Computed values

Bi2 In2 O1 S5 (P1), (010) biaxial strain, ε = -1.5%
functional: r2SCAN meta-GGA
calculated VBM–CBM gap: 1.51 eV

Ag1 Ba1 Cu1 Zn1 (R3m)
functional: r2SCAN meta-GGA
cell volume per atom: 24.4 A^3/atom

C1 F5 N1 S2 (P-1), at p = 1 GPa
functional: HSE06+D3(BJ)
minimum optical phonon frequency ω_min at the Γ point (imaginary modes negative): 36.97 cm-1

ordered Ba0.5Ca0.5As6 (Pm)
functional: optB88-vdW
density of electronic states g(E) within roughly 0.4 eV on either side of the Fermi level: 0.376 states/eV per atom

Au5 Ti1 (Cmmm)
functional: SevenNet-l3i5 (machine-learned potential)
remark: doubtful: it relaxed to a cell whose proportions differ from the given one's by over 8%
shear modulus (VRH average): 9.55 GPa
modulus of elasticity (Hill average): 27.95 GPa
ν (Hill average): 0.463
isotropic aggregate V_P: 2.948 km/s
polycrystalline transverse sound velocity: 0.770 km/s
Θ_D (elastic): 100.3 K

Pd1 V2 (Fmmm)
functional: HSE06 hybrid DFT
remark: doubtful: it includes the strain energy of another functional's geometry
ΔE relative to P4/nmm: 53.47 meV/atom

Ruddlesden-Popper strontium orthotitanate (I4/mmm), +0.75% shear deformation between [001] and [110]
functional: DSH
calculated minimum direct band gap: 4.930 eV

Ge2 Nb1 Sc2 Ti1 (P-4m2)
functional: PET-OMat-S (machine-learned potential)
remark: without LO-TO splitting
highest optical phonon frequency at Γ: 291 cm-1

TiAu2 (P4/nmm)
functional: OFR2
cell volume per atom: 16.8 A^3/atom
measured: TiAu2 (I4/mmm): volume 16.74 Å³/atom (diffraction)

magnesium germanium nitride (I-42d)
functional: PET-OMAD-S (machine-learned potential)
single-crystal elastic constant C44: 130.1 GPa
highest zone-center phonon frequency of the computed cell: 726.4 cm-1
ν (Hill average): 0.283
isotropic aggregate V_P: 7.585 km/s
polycrystalline transverse sound velocity: 4.172 km/s
Θ_D (elastic): 608.4 K

Ga2 Mg1 Se2 Te2 (C2), (100) biaxial strain, ε = +1%
functional: GGA-PBEsol
static k value: 11.1

Mo3 Zn1 (Pm-3n)
functional: r2SCAN meta-GGA
cell volume per atom: 15.0 A^3/atom